First-principles data

Q: What does MN15 give for PbSnTeSe (Pc) (2 + 2 superlattice)?
A: The computed bandgap is 1.80 eV.

Q: What does TM give for GeAsSe (C2/m)?
A: The m_h* (harmonic average over directions) is 0.410 m₀.

Task: estimate the BEEF-vdW result for ZrRh (Cmmm).
Answer: electronic DOS in a window of about ±0.4 eV centered on the Fermi energy 0.986 states/eV per atom

Task: estimate the mBEEF result for MnFeNi4Ga2 (P4/mmm) (remark: doubtful: it includes the strain energy of another functional's geometry).
Answer: E_f -0.38 eV per atom

Q: What does DFT (PBEsol) give for La2PdPtGa2N2 (P21/m) (2 + 2 superlattice)?
A: The electronic DOS in a window of about ±0.4 eV centered on the Fermi energy is 0.339 states/eV per atom.

Task: estimate the PET-OMat-S (machine-learned potential) result for ordered NbSn0.5Si0.5As (P21/m) (2 + 2 superlattice).
Answer: compression modulus 127 GPa

Q: What does HSE06 hybrid DFT give for MnCoSi (Pnma) (remark: doubtful)?
A: The cell volume per atom is 12.3 Å³/atom.
In the lab, it shows a volume of 12.34 Å³/atom (diffraction).

Task: estimate the HSEsol result for a 2D sheet of CaMgSbI.
Answer: EA 3.55 eV

Q: What does SevenNet-0 (machine-learned potential) give for NbVMoAl (Ama2)?
A: The cell volume per atom is 15.7 Å³/atom.

Task: estimate the PET-OMat-S (machine-learned potential) result for Cr4CoRh (F-43m) (1 + 1 superlattice).
Answer: Voigt–Reuss–Hill shear modulus 96.70 GPa, aggregate Young's modulus Y (VRH) 253.8 GPa, maximum phonon frequency at Γ (simulation cell) 318.4 cm⁻¹, Poisson's ratio ν_H in the Hill approximation 0.312, polycrystalline longitudinal elastic wave velocity v_l 6.451 km s⁻¹ and polycrystalline transverse sound velocity 3.370 km s⁻¹

Task: estimate the r2SCAN meta-GGA result for Ti4PdCu (Cmmm).
Answer: density 6.372 g/cm^3, avg. NN distance r_NN 2.737 Å, lattice parameter a 4.152 Å, b-axis lattice constant 10.93 Å, c 4.152 Å and avg. distance from Ti to its 12 NNs 2.828 Å

Task: estimate the optB86b-vdW result for BaNiPdGa (P2/m) (1 + 1 superlattice).
Answer: electronic DOS in a window of about ±0.4 eV centered on the Fermi energy 0.570 states/eV per atom

Task: estimate the HSE06 hybrid DFT result for Mg2CrMoN4 (P-6m2) (1 + 1 superlattice).
Answer: computed bandgap 0.00 eV

Task: estimate the rev-vdW-DF2 result for ordered Sn0.5Ge0.5S (Pmc21) (3 + 3 superlattice).
Answer: E_f -0.49 eV per atom

Task: estimate the r2SCAN+D3(BJ) result for TaSeS (R3m) (1 + 1 superlattice).
Answer: computed bandgap 0.00 eV
When TaSeS (phase not stated) is measured, the band gap is 0 eV (a metal, no gap).

Task: estimate the HSE03 result for MnVFeSi (F-43m) (1 + 1 superlattice) (remark: not the ground state; doubtful).
Answer: magnetic moment per atom 1.14 μ_B/atom

Task: estimate the r2SCAN meta-GGA result for YScTi4Co2 (P-1) (2 + 2 superlattice).
Answer: E_f -0.09 eV per atom

Q: What does DFT (PBEsol) give for ordered InSe0.5S0.5 (P2/m) (1 + 1 superlattice) (remark: doubtful: it relaxed to a cell whose proportions differ from the given one's by over 8%)?
A: The strong-absorption onset (α = 10 μm⁻¹) is 1.605 eV, the reflectivity at 589 nm is 42.41 %, the real refractive index (589 nm) is 4.466, the optical constant k at λ = 589 nm is 1.070, the real refractive index (193 nm) is 1.544 and the optical constant k at λ = 193 nm is 2.243.

Q: What does PET-OMat-S+D3(BJ) (machine-learned potential) give for TiBrClI2 (Cmmm) (2 + 2 superlattice)?
A: The cell volume per atom is 30.5 Å³/atom.

Q: What does SevenNet-l3i5 (machine-learned potential) give for TaNiPt (C2/m) (2 + 2 superlattice)?
A: The cell volume per atom is 14.9 Å³/atom.

Task: estimate the r2SCAN meta-GGA result for VPt4 (I4/m).
Answer: lattice parameter a 6.192 Å, c 3.862 Å, density 18.65 g/cm^3, avg. NN distance r_NN 2.718 Å and avg. distance from Pt to its 12 NNs 2.760 Å

Q: What does SevenNet-0 (machine-learned potential) give for Bi2O3 (P-3m1)?
A: The compression modulus is 111 GPa.
Experiment gives Bi2O3 (alpha, monoclinic, P21/c) a bulk modulus of 85.4 GPa (powder, 300 K, high-pressure synchrotron XRD).

Task: estimate the r2SCAN meta-GGA result for Ba4SeSTe2 (Pmm2).
Answer: computed bandgap 1.98 eV

Q: What does SevenNet-l3i5 (machine-learned potential) give for Co8N (Fm-3m)?
A: The Voigt–Reuss–Hill shear modulus is 63.03 GPa, the aggregate Young's modulus Y (VRH) is 168.8 GPa, the second-order elastic constant C11 is 237.0 GPa, the second-order elastic constant C12 is 143.3 GPa, the second-order elastic constant C44 is 76.90 GPa and the Poisson's ratio ν_H in the Hill approximation is 0.339.

Task: estimate the DFT (PBEsol) result for ordered GeS0.5Te0.5 (Pm) (remark: doubtful: it includes the strain energy of another functional's geometry).
Answer: E_f -0.11 eV per atom

Q: What does MACE-MPA-0 (machine-learned potential) give for WMnO4 (Cmcm) (remark: not the ground state)?
A: The Debye temperature from elastic wave velocities is 279.6 K.

Q: What does SevenNet-l3i5 (machine-learned potential) give for MnCuCo4Sn2 (P4/mmm) (1 + 1 superlattice)?
A: The Voigt–Reuss–Hill shear modulus is 49.32 GPa, the aggregate Young's modulus Y (VRH) is 132.0 GPa, the second-order elastic constant C11 is 181.7 GPa, the second-order elastic constant C12 is 97.32 GPa, the second-order elastic constant C13 is 123.2 GPa and the second-order elastic constant C33 is 173.2 GPa.

Task: estimate the LAK result for ZrTi2NiSi4 (Pm) (remark: doubtful: it includes the strain energy of another functional's geometry).
Answer: E_f -0.46 eV per atom

Task: estimate the DFT-LDA result for ordered ScPtPdZn0.5Cd0.5 (P-4m2) (1 + 1 superlattice).
Answer: electronic DOS in a window of about ±0.4 eV centered on the Fermi energy 0.442 states/eV per atom

Task: estimate the HSE06 hybrid DFT result for ordered Hf0.5Ti0.5Pd3 (P4/mmm) (1 + 1 superlattice).
Answer: electronic DOS in a window of about ±0.4 eV centered on the Fermi energy 0.427 states/eV per atom

Q: What does rev-vdW-DF2 give for NbMoSe4 (P3m1) (3 + 3 superlattice)?
A: The electronic DOS in a window of about ±0.4 eV centered on the Fermi energy is 0.397 states/eV per atom.

Task: estimate the r2SCAN+D3(BJ)-ATM result for MgAlY6C2 (P4/mmm) (1 + 1 superlattice).
Answer: cell volume per atom 23.9 Å³/atom